Calculated properties

compound	space group	case	method	remark	result	measured
ScInAl$_4$N$_6$	Cm	-	PET-MAD-S 1.6 (machine-learned potential)	-	lowest zone-center optical phonon frequency (negative if imaginary) 165.7 cm-1	-
Al$_3$PAs$_2$	Imm2	-	DFT (PBEsol)	-	lowest zone-center optical phonon frequency (negative if imaginary) 92.18 cm-1; orientationally averaged electronic relative permittivity ε$_r$,∞ 9.097; orientationally averaged refractive index in the long-wavelength limit 3.016	-
hcp Co	-	-	DFT (PBE)	-	lowest zone-center optical phonon frequency (negative if imaginary) 152.7 cm-1	-
CaCd$_2$P$_2$	P$\bar{3}$m1	-	r2SCAN meta-GGA	-	lowest zone-center optical phonon frequency (negative if imaginary) 77.22 cm-1	-
AuAlF4	Cmmm	-	PBE+D3(BJ)	-	lowest zone-center optical phonon frequency (negative if imaginary) -52.46 cm-1	-
ordered Ga$_{0.5}$Al$_{0.5}$N	P3m1	-	DFT (PBEsol)	-	lowest zone-center optical phonon frequency (negative if imaginary) 181.4 cm-1; orientationally averaged electronic relative permittivity ε$_r$,∞ 5.129; orientationally averaged refractive index in the long-wavelength limit 2.265; linear birefringence (e-ray index minus o-ray index) 0.038	Ga0.5Al0.5N (alloy, P63mc): electronic permittivity = 4.4 (film, in the basal plane, infrared ellipsometry)
BiTaO$_4$	Cmmm	-	DFT (PBE)	-	lowest zone-center optical phonon frequency (negative if imaginary) -122.5 cm-1	-
PbCdTe$_2$	P3m1	-	PET-OMat-S (machine-learned potential)	-	lowest zone-center optical phonon frequency (negative if imaginary) 16.91 cm-1	-
ordered Sn$_{0.125}$Ge$_{0.125}$Si$_{0.75}$	P$\bar{4}$2m	+2.25% uniaxial strain along [110], other dimensions held	PET-OMat-S (machine-learned potential)	-	lowest zone-center optical phonon frequency (negative if imaginary) 84.45 cm-1	-
WTe$_2$	-	freestanding sheet, +1.6% uniaxial strain in its plane, at right angles to a shortest lattice vector, other dimensions held	DFT (PBE)	-	lowest zone-center optical phonon frequency (negative if imaginary) 117.1 cm-1	-
delafossite CuInO2	R-3m	-1% uniaxial strain along [0001]	DFT (PBE)	-	lowest zone-center optical phonon frequency (negative if imaginary) 121.6 cm-1	-
CdZn4Te5	R3m	-	Stillinger-Weber (force field)	-	lowest zone-center optical phonon frequency (negative if imaginary) 30.43 cm-1	-
ordered Hf$_{0.5}$Zr$_{0.5}$N	P$\bar{6}$m2	-	PET-OMAD-S (machine-learned potential)	-	lowest zone-center optical phonon frequency (negative if imaginary) 150.8 cm-1	-
Co$_2$AgSn	Fm$\bar{3}$m	-	PET-OMat-S (machine-learned potential)	not the ground state	lowest zone-center optical phonon frequency (negative if imaginary) 153.6 cm-1	-
Pt$_7$Au	Fm$\bar{3}$m	-	EAM (force field)	-	lowest zone-center optical phonon frequency (negative if imaginary) 61.45 cm-1	-
TiPtS$_4$	P2/m	-	PBE+D3(BJ)	-	lowest zone-center optical phonon frequency (negative if imaginary) -199.1 cm-1	-
Hf2NbTiO8	Pmm2	-	SevenNet-l3i5 (machine-learned potential)	-	lowest zone-center optical phonon frequency (negative if imaginary) -85.83 cm-1	-
MnFe$_2$	P$\bar{3}$m1	-3% biaxial strain in the (0001) plane	PET-OMat-S (machine-learned potential)	-	lowest zone-center optical phonon frequency (negative if imaginary) 136.5 cm-1	-
L12 Ni$_3$Si	-	+2.4% biaxial strain in the (111) plane	DFT (PBEsol)	-	lowest zone-center optical phonon frequency (negative if imaginary) 182.6 cm-1	-
CuPt-type GaAs$_{0.5}$Sb$_{0.5}$	-	-	PET-MAD-S 1.6 (machine-learned potential)	-	lowest zone-center optical phonon frequency (negative if imaginary) 55.45 cm-1	-
W$_2$MoN$_3$	P$\bar{6}$m2	+1% biaxial strain in the (0001) plane	DFT (PBEsol)	-	lowest zone-center optical phonon frequency (negative if imaginary) 81.93 cm-1	-
ordered Hf$_{0.5}$Ti$_{0.5}$O$_2$	P$\bar{4}$m2	on the lattice of HfZrO4	PBE+U	-	lowest zone-center optical phonon frequency (negative if imaginary) -154.1 cm-1	-
InGaPSb	P3m1	-1.2% biaxial strain in the (0001) plane	MACE-MPA-0+D3(BJ) (machine-learned potential)	-	lowest zone-center optical phonon frequency (negative if imaginary) 51.04 cm-1	-
WSeTe	-	freestanding sheet, +2.4% biaxial strain in its plane	r2SCAN meta-GGA	-	lowest zone-center optical phonon frequency (negative if imaginary) 138.2 cm-1	-